1. Mg2AsTe2 [P63/mmc]: PET-OMat-S (machine-learned potential) (remark: doubtful: it includes the strain energy of another functional's geometry) formation energy per atom -0.3 eV per atom
2. NbW4Ge3Si7 [Cm, monoclinic]: DFT (PBEsol) formation energy per atom -0.3 eV per atom
3. Cs2ThF6 [P-62m, hexagonal]: LAK formation energy per atom -4.0 eV per atom
4. GaAlO3 [I4/mcm]: WC (remark: doubtful: it includes the strain energy of another functional's geometry) formation energy per atom -2.1 eV per atom
5. ZnGa2Se2Te2 [C2]: SevenNet-l3i5 (machine-learned potential) formation energy per atom -0.5 eV per atom
6. GaAlSb2 [P-4m2, tetragonal]: PW91 formation energy per atom -0.2 eV per atom
7. Eu4Cu3In8Ga8 [P4/mmm, tetragonal]: PBE+U formation energy per atom -0.3 eV per atom
8. Bi2RuAlO6 [P4/mmm, tetragonal]: DFT (PBEsol) formation energy per atom -1.5 eV per atom
9. TiNbN2 [C2/m]: AM05 formation energy per atom -1.7 eV per atom
10. rhombohedral BiAlO3 [R3c]: MACE-MPA-0+D3(BJ) (machine-learned potential) formation energy per atom -2.3 eV per atom
11. SiGe5N8 [Pm, monoclinic]: PET-MAD-S 1.6 (machine-learned potential) formation energy per atom -0.4 eV per atom
12. Mn2CoPdNi4 [Pmmm]: MACE-MPA-0 (machine-learned potential) formation energy per atom -0.1 eV per atom
13. ZrTi2N2O [I4mm]: DFT (PBEsol) formation energy per atom -2.1 eV per atom
14. Hf3S4Se2 [P3m1, trigonal]: DFT-LDA (remark: doubtful: it includes the strain energy of another functional's geometry) formation energy per atom -1.6 eV per atom
15. NbP [I41md]: DFT (PBEsol) formation energy per atom -1.1 eV per atom
16. Ba3In2O6 [I4/mmm]: r2SCAN meta-GGA formation energy per atom -2.4 eV per atom
17. Ga2Al3P3As2 [Cm, monoclinic]: DFT-LDA formation energy per atom -0.5 eV per atom
18. TiCu [Pmma]: LAK (remark: doubtful: it includes the strain energy of another functional's geometry) formation energy per atom -0.1 eV per atom; vs observed: TiCu (P4/nmm): formation enthalpy = -19.2 kJ/mol (powder, high-temperature calorimetry)
19. AuIn2 [P-3m1]: DFT (PBEsol) formation energy per atom -0.1 eV per atom; vs observed: AuIn2 (Fm-3m): formation enthalpy = -18 kcal/mol (298.15 K)
20. AgCuAl [C2/m, monoclinic]: PET-OMAD-S (machine-learned potential) formation energy per atom -0.1 eV per atom
21. CaAl2ZrO6 [Imm2]: DFT (PBE) (remark: doubtful: it includes the strain energy of another functional's geometry) formation energy per atom -3.1 eV per atom
22. Rb2PbSeSO6 [R-3m]: WC (remark: doubtful: it includes the strain energy of another functional's geometry) formation energy per atom -1.4 eV per atom
23. NbWHf2O8 [Pm, monoclinic]: vdW-DF formation energy per atom -3.0 eV per atom
24. scandium niobate [P-4m2, tetragonal]: WC formation energy per atom -3.1 eV per atom